DFT results

With WC, we obtain for BAlN₂ in P3m1, no. 156 a volume of 8 Å³ per atom. Calculations on HfZr₃O₈ in C222, no. 21 with GGA-PBE yield a volume of 15 Å³ per atom. Calculations on MgZnAsF in P3m1, no. 156 (at 2 GPa) with GGA-PBEsol yield a volume of 19 Å³ per atom. Calculations on RbPbF₃ in Pm3̄m, no. 221 (at 2 GPa) with PET-OMat-S (machine-learned potential) yield a volume of 22 Å³ per atom. With PET-OMat-S (machine-learned potential), we obtain for monoclinic WP₂ (+1.6% uniaxial strain along [010]) a volume of 15 Å³ per atom. When unstrained WP2 (C2/m) is measured, the volume is 14.60 Å³/atom (diffraction). Calculations on WMoSe₂Te₂ in P3m1, no. 156 (at 4.5 GPa) with optB88-vdW yield a volume of 22 Å³ per atom. Calculations on LuGa₂AlO₆ in R3, no. 146 (R3 order with 100% unlike pairs) with GGA-PBE yield a volume of 11 Å³ per atom. Calculations on CdSnO₂ in P4/nmm, no. 129 with r2SCAN+rVV10 yield a volume of 16 Å³ per atom. Calculations on LaMn₂Ge₂ in I4/mmm, no. 139 (spins alternating (110) planes) with GGA-PBEsol yield a volume of 18 Å³ per atom. Calculations on BaSrNiAsO₆ in F4̄3m, no. 216 (+1% uniaxial strain along [001]) with GGA-PBEsol yield a volume of 12 Å³ per atom. With r²SCAN, we obtain for KCaWNbO6 in F-43m (at 7.5 GPa) a volume of 12 Å³ per atom. With PET-MAD-S 1.6 (machine-learned potential), we obtain for TiNiSi in F4̄3m, no. 216 (-2.4% biaxial strain in the (110) plane) a volume of 14 Å³ per atom. When unstrained TiNiSi (Pnma) is measured, the volume is 13.19 Å³/atom (diffraction). Calculations on ZnSnP₂ in Pmn2₁, no. 31 with SevenNet-0+D3(BJ) (machine-learned potential) yield a volume of 22 Å³ per atom. Calculations on Fe2Co3Ni3 in P4mm (+3% biaxial strain in the (001) plane) with GGA-PBEsol yield a volume of 11 Å³ per atom. With GGA-PBEsol, we obtain for ZrAg₅Sn₂ in Pmm2, no. 25 (+1% biaxial strain in the (100) plane) a volume of 19 Å³ per atom. With GGA-PBEsol, we obtain for Au₅FBr₄ in I4/mmm, no. 139 a volume of 22 Å³ per atom.